## CuAu-type copper indium sulfide
GGA-PBEsol results
shear modulus (VRH average): 26.43 GPa
Young's modulus E in the Hill approximation: 71.08 GPa
elastic modulus C11: 123.9 GPa
elastic modulus C12: 41.35 GPa
elastic modulus C13: 64.80 GPa
elastic modulus C33: 97.07 GPa

## Ta6MoRh in Cmmm, No. 65
PET-MAD-S 1.6 (machine-learned potential) results
shear modulus (VRH average): 70.66 GPa
Young's modulus E in the Hill approximation: 185.8 GPa
polycrystalline Poisson's ratio ν (Hill average): 0.315
vL (polycrystal): 4.087 km/s
transverse wave speed cT in a polycrystalline solid: 2.126 km/s
θD from elastic constants: 275.2 K

## CdHg4Zn3Te8 in R3m
Stillinger-Weber (force field) results
shear modulus (VRH average): 17.28 GPa
Young's modulus E in the Hill approximation: 46.19 GPa
elastic modulus C11: 76.24 GPa
elastic modulus C12: 36.75 GPa
elastic modulus C13: 32.01 GPa
elastic modulus C33: 69.91 GPa

## CdPb3Ga4O10 in P1, No. 1
r2SCAN meta-GGA results
shear modulus (VRH average): 29.15 GPa
Young's modulus E in the Hill approximation: 71.99 GPa
polycrystalline Poisson's ratio ν (Hill average): 0.235
vL (polycrystal): 3.427 km/s
transverse wave speed cT in a polycrystalline solid: 2.017 km/s

## BaPdSnSi2 in I4mm
PET-OMAD-S (machine-learned potential) results
shear modulus (VRH average): 34.86 GPa
Young's modulus E in the Hill approximation: 90.36 GPa
elastic modulus C11: 112.9 GPa
elastic modulus C12: 58.51 GPa
elastic modulus C13: 53.21 GPa
elastic modulus C33: 108.9 GPa

## Au2Cu3 in I4/mmm
HSE06 hybrid DFT results
remark: doubtful: the cell is unstable against strain in DFT
shear modulus (VRH average): 24.87 GPa
Young's modulus E in the Hill approximation: 70.27 GPa
elastic modulus C11: 136.2 GPa
elastic modulus C12: 135.2 GPa
elastic modulus C13: 125.9 GPa
elastic modulus C33: 166.2 GPa

## CsRb3Tl2Ag2Te4 in Pm
PET-OMat-S (machine-learned potential) results
shear modulus (VRH average): 5.98 GPa
Young's modulus E in the Hill approximation: 15.87 GPa
polycrystalline Poisson's ratio ν (Hill average): 0.326
vL (polycrystal): 2.116 km/s
transverse wave speed cT in a polycrystalline solid: 1.075 km/s
θD from elastic constants: 104.3 K

## PtNi2Si4 in R-3m
MACE-MPA-0 (machine-learned potential) results
shear modulus (VRH average): 60.90 GPa
Young's modulus E in the Hill approximation: 162.9 GPa
elastic modulus C11: 225.8 GPa
elastic modulus C12: 153.1 GPa
elastic modulus C13: 106.4 GPa
elastic modulus C33: 330.4 GPa

## RuIr7 in Fm-3m, No. 225
HSE06 hybrid DFT results
shear modulus (VRH average): 279.3 GPa
Young's modulus E in the Hill approximation: 677.4 GPa
elastic modulus C11: 688.4 GPa
elastic modulus C12: 245.3 GPa
elastic modulus C44: 326.1 GPa
polycrystalline Poisson's ratio ν (Hill average): 0.213

## TiNbCN in P21/m
PET-OMat-S (machine-learned potential) results
shear modulus (VRH average): 143.0 GPa
Young's modulus E in the Hill approximation: 364.9 GPa
polycrystalline Poisson's ratio ν (Hill average): 0.276
vL (polycrystal): 8.413 km/s
transverse wave speed cT in a polycrystalline solid: 4.683 km/s
θD from elastic constants: 706.4 K
lab value: TiNbCN (alloy, Fm-3m): Young's modulus 460 GPa (sound velocity), Poisson's ratio 0.22 (sound velocity)

## In2SbTe in P4/mmm, No. 123
PET-OMAD-S (machine-learned potential) results
shear modulus (VRH average): 21.46 GPa
Young's modulus E in the Hill approximation: 56.17 GPa
elastic modulus C11: 72.67 GPa
elastic modulus C12: 52.36 GPa
elastic modulus C13: 21.05 GPa
elastic modulus C33: 106.6 GPa

## Sr2NiCu in Amm2
MACE-MPA-0 (machine-learned potential) results
shear modulus (VRH average): 16.95 GPa
Young's modulus E in the Hill approximation: 42.01 GPa
polycrystalline Poisson's ratio ν (Hill average): 0.239
vL (polycrystal): 3.326 km/s
transverse wave speed cT in a polycrystalline solid: 1.947 km/s
θD from elastic constants: 212.6 K